DFT results

| Compound | Symmetry | System | Functional | Remark | Result | experiment |
|---|---|---|---|---|---|---|
| rhombohedral InN$_4$Sc$_2$Y | R3m | - | HSE06+D3(BJ) | - | computed smallest direct gap 2.697 eV | - |
| monoclinic O$_2$Si | C2/c | -2.25% equibiaxial strain in (001), other strain components zero | non-SCC DFTB (tight binding) | - | energy relative to the unstrained cell 4.060 meV/atom; mean in-plane stress, positive in tension -2.091 GPa | - |
| Zr3GeO8 | I-42m | +0.5% uniaxial strain along [100] | PBE | - | volume 11 Å³ per atom | unstrained Zr3GeO8 (I-42m): volume = 10.91 Å³/atom (diffraction) |
| trigonal MoN$_2$W | P3m1 | P3m1 ordered phase, 12% dissimilar pairs | SCAN | - | computed band gap 0.0 eV | - |
| MoVS2Se2 | P3m1 | -3% biaxial strain in the (0001) plane | PBE+D3(BJ) | - | lattice constant a 3.118 Å; lattice constant c 12.30 Å; density 5.916 g/cm³; mean distance to the nearest neighbour 2.395 Å; shortest distance from S to its first shell of neighbours 2.314 Å; longest distance from S to its first shell of neighbours 2.384 Å | - |
| orthorhombic B$_4$InZn | Pmmm | - | PBE | - | density of states within about 0.2 eV of the Fermi level 0.142 states/eV per atom | - |
| tetragonal GeO$_4$Zr | P-4m2 | - | PBE | - | volume 11 Å³ per atom | GeO4Zr (I41/a): volume = 10.41 Å³/atom (diffraction) |
| antiperovskite Mn3GaC | Pm-3m | no spin | WC | - | density of states within about 0.4 eV of the Fermi level 1.528 states/eV per atom | - |
| trigonal HfO$_9$Sr$_3$Ti$_2$ | P-3m1 | -3% (0001) biaxial strain | mBJ | - | computed smallest direct gap 3.601 eV | - |
| orthorhombic Ru$_3$Si$_3$VZr$_2$ | Amm2 | - | PBEsol | - | formation energy -0.8 eV per atom | - |
| rhombohedral CsGa$_7$ | R-3m | - | r²SCAN+D3(BJ) | - | computed band gap 0.0 eV | - |
| rhombohedral Cd$_4$SeTe$_3$ | R3m | - | SevenNet-0 (machine-learned potential) | - | energy relative to the Cm structure 2.08 meV/atom | - |
| hexagonal Ca$_2$GeO$_4$ | P6$_3$mc | - | PBE | - | electron effective mass 0.43 electron masses | - |
| monoclinic Ge$_2$STe | Cm | uniaxial strain ∥ [100]: -1.2% | PBEsol | doubtful | hole mass (harmonic mean over directions) 0.059 m_e | - |
| In2MnFeO6 | R3 | - | revPBE | not the ground state | magnetic moment 0.7 μB per atom | - |
| LaAlGe | I41md | - | r²SCAN | doubtful | density of states within about 0.2 eV of the Fermi level 0.187 states/eV per atom | - |